Task: estimate the hybrid DFT (HSE06) result for NaCuTiS3 (space group Pnma, No. 62).
Answer: calculated band-gap energy 0.96 eV

Task: estimate the hybrid DFT (HSE06) result for C14H9N2Cl (space group P2_1, No. 4).
Answer: calculated band-gap energy 3.30 eV

Task: estimate the hybrid DFT (HSE06) result for rock-salt SrS (space group Fm-3m).
Answer: calculated band-gap energy 3.47 eV
Measurements on it find a band gap of 4.3 eV (rock salt, indirect).

Task: estimate the hybrid DFT (HSE06) result for calcium thioaluminate (CaAl2S4) (space group Fddd, No. 70).
Answer: calculated band-gap energy 4.58 eV
In the lab, it shows a band gap of 4.63 eV (single crystal, 300 K, optical energy gap).

Q: What does hybrid DFT (HSE06) give for MgMo3S4 (space group P-1, No. 2)?
A: The calculated band-gap energy is 1.86 eV.

Task: estimate the G0W0 with spin-orbit coupling result for anti-Ruddlesden-Popper Ca4Sb2O (space group I4/mmm, No. 139).
Answer: calculated band-gap energy 1.98 eV

Task: estimate the r2SCAN+rVV10 result for VTe4 (space group P4/mcc, No. 124).
Answer: calculated band-gap energy 0.23 eV

Q: What does DFT (r2SCAN) give for Hf2CoCuGe2 (space group Pmc21)?
A: The calculated band-gap energy is 0.00 eV.

Q: What does DFT (r2SCAN) give for Mg4PtCu (space group I422, No. 97)?
A: The calculated band-gap energy is 0.00 eV.

Q: What does DFT (r2SCAN) give for V8Cr (space group I4/mmm, No. 139)?
A: The calculated band-gap energy is 0.00 eV.

Task: estimate the r2SCAN+rVV10 result for 1T-chromium disulfide.
Answer: calculated band-gap energy 0.00 eV

Task: estimate the r2SCAN+rVV10 result for BaZrTe3 (space group Pnma, No. 62).
Answer: calculated band-gap energy 0.16 eV

Q: What does hybrid DFT (HSE06) give for BaBeSiO4 (space group Cm)?
A: The calculated band-gap energy is 6.32 eV.

Q: What does hybrid DFT (HSE06) give for Cs3TbF6 (space group Fm-3m) (remark: 4f levels left out)?
A: The calculated band-gap energy is 7.70 eV.

Task: estimate the hybrid DFT (HSE06) result for cobalt trifluoride (CoF3) (space group R-3c, No. 167).
Answer: calculated band-gap energy 4.09 eV

Q: What does hybrid DFT (HSE06) give for CdAlSbTe (space group R3m)?
A: The calculated band-gap energy is 1.78 eV.